| crystal | space group | case | experiment | theory | remark | result |
|---|---|---|---|---|---|---|
| ordered Hf₀.₇₅Ti₀.₂₅N | Pm-3m | +2.4% uniaxial strain along [111] | - | WC | - | N(E) within ~0.2 eV of EF 0.363 states/eV per atom |
| ScGe₂InTe₅ | P3m1 | - | - | rev-vdW-DF2 | - | mass density 5.998 g/cc; average nearest-neighbor distance 2.914 angstrom; lattice parameter a 4.210 angstrom; c 17.01 angstrom; average of the 6 shortest interatomic distances from the In site 3.041 angstrom |
| MnFe₂Pd₄Ni₅ | Pmm2 | +2.4% biaxial strain in the (100) plane | - | MACE-MPA-0 (machine-learned potential) | - | atomic volume 13.3 Å^3/atom |
| ordered Mg₀.₂₅Zn₀.₇₅O | P3m1 | -1% biaxial strain in the (0001) plane | Mg0.25Zn0.75O (alloy, P63mc): band gap = 3.83 eV (film, optical absorption) | PBEsol+D3 | - | calculated minimum vertical band gap 1.309 eV |
| GaGe | I-4m2 | - | - | SevenNet-0 (machine-learned potential) | - | atomic volume 19.1 Å^3/atom |
| ScVNbO₆ | P-1 | - | - | r²SCAN | - | net magnetic moment μ 0.11 μ_B/atom |
| HfSiC₂ | P3m1 | -0.5% biaxial strain in the (11-20) plane | - | PBE+SOC | - | calculated minimum vertical band gap 0.844 eV |
| Ca₅CdO₆ | Cm | - | - | PBE | doubtful | direction-averaged hole mass mh (harmonic mean) 2.033 m_e |
| zinc-blende GaN | F-43m | - | band gap = 3.23 eV (cubic, 300 K) | PBEsol | - | calculated minimum vertical band gap 1.727 eV |
| SnHfO4 | Cmmm | - | - | HSE06@PBE | - | calculated minimum vertical band gap 4.179 eV |
| TaSiGe₂ | R3m | - | - | PET-MAD-S 1.6 (machine-learned potential) | - | min. optical phonon freq. at Γ (imag. as negative) 26.03 cm⁻¹ |
| LaCuOTe | P4/nmm | - | - | r²SCAN | - | atomic volume 20.4 Å^3/atom |
| Al₂PBr | P-6m2 | - | - | HSE06 | - | calculated energy gap 0.00 eV |
| InAl₂AsP₂ | Cm | - | - | r2SCAN+D4 | - | ΔHf -0.58 eV per atom |
| Al₂Au | I4/mcm | - | Al2Au (Fm-3m): volume = 18.00 Å³/atom (diffraction) | MACE-MPA-0 (machine-learned potential) | - | atomic volume 17.7 Å^3/atom |
| Pb7S4Se3 | R3m | - | - | AM05 | - | ΔHf -0.52 eV per atom |
| ZrMoS4 | P-6m2 | - | - | GFN1-xTB (tight binding) | doubtful: it relaxed to a cell whose proportions differ from the given one's by over 8% | Voigt–Reuss–Hill shear modulus 20.28 GPa; Young's modulus (Voigt–Reuss–Hill average) 53.99 GPa; c11 128.2 GPa; c12 54.92 GPa; c13 16.98 GPa |
| NaInClI | P4/mmm | - | - | revPBE | - | ΔHf -1.16 eV per atom |
| 1T-TiSe₂ | P-3m1 | at 3 GPa | TiSe2 (P-3m1) at ambient pressure: volume = 21.80 Å³/atom (diffraction) | PBE+D3(BJ) | - | atomic volume 19.4 Å^3/atom |
| FeCoPtNi | Pmmm | -0.75% biaxial strain in the (001) plane | - | PBE | - | lattice parameter a 3.617 angstrom; length of lattice vector b 3.635 angstrom; c 3.762 angstrom; mass density 12.38 g/cc; average nearest-neighbor distance 2.564 angstrom; shortest Ni–neighbor distance in the first coordination shell 2.564 angstrom |
| YScN2 | I41/amd | - | - | LDA | without LO-TO splitting | highest Γ-point phonon frequency 493 cm⁻¹ |
| MnCo₇ | P4/mmm | -2% biaxial strain in the (110) plane | - | MEAM (force field) | - | atomic volume 10.8 Å^3/atom |
| Mn3GaN | Pm-3m | +0.5% biaxial strain in the (001) plane | unstrained Mn3GaN (cubic, Pm-3m): ordered moment = 2.34 μB (for Mn, 4.2 K) | PBE | - | N(E) within ~0.2 eV of EF 0.728 states/eV per atom; degree of spin polarisation around EF -29.67 %; highest spin magnetic moment among all atomic sites 1.049 μ_B; elastic strain energy 0.863 meV/atom; average in-plane normal stress (+ tensile, − compressive) 2.473 GPa |
| MgZn₂O₃ | P3m1 | at 4 GPa | - | PBEsol | doubtful | direction-averaged hole mass mh (harmonic mean) 0.630 m_e |